PET-OMat-S (machine-learned potential) predicts that a 2D sheet of CrBr₃ has an enthalpy of formation of -1.0 eV/atom.
rVV10 gives a 2D sheet of WS₂ in P6₃/mmc, no. 194 (layer count 5) a CBM depth below vacuum of 4.2 eV. Measurements on WS2 (R3m) find an electron affinity of 3.62 eV (film, 1 layer, inverse photoemission with UPS).
DFT (PBE) gives S substituting for Se (S_Se) in MgSeO₄ in Cmcm, no. 63 (site fraction 1/6) an a of 5.456 Å, a b-axis length of 8.285 Å, a cell length c of 6.677 Å, an average nearest-neighbor distance at the 4-coordinate dopant site of 1.498 Å and a volume change per atom of -1.470 %.
MEAM (force field) predicts that the (111) surface of Zr in Fm-3m (7.7 Å film) has a γ_surf of 2.1 J/m2. In the lab, Zr (α (hcp), P63/mmc) shows a mean surface energy of 1.9 J/m².
DFT (r2SCAN) gives ordered Ta₀.₂₅Nb₀.₇₅Al₃ in Pmmm, no. 47 (remark: doubtful: it includes the strain energy of another functional's geometry) an enthalpy of formation of -0.5 eV/atom.
MACE-MPA-0 (machine-learned potential) predicts that La4Mn2FeCoSn4 in I-42m has a G_Hill of 21.37 GPa, a VRH Young's modulus of 56.32 GPa and a max. Γ phonon freq. (computed cell) of 176.4 1/cm.
SevenNet-l3i5 (machine-learned potential) predicts that the (110) surface of chalcopyrite CuGaSe2 in I-42d (5.9 Å film) has a γ_surf of 0.3 J/m2.
MEAM (force field) gives the (110) facet of Fe₃Co₂Ni in P4/mmm, no. 123 (8.1 Å thick film) a γ_surf of 2.2 J/m2.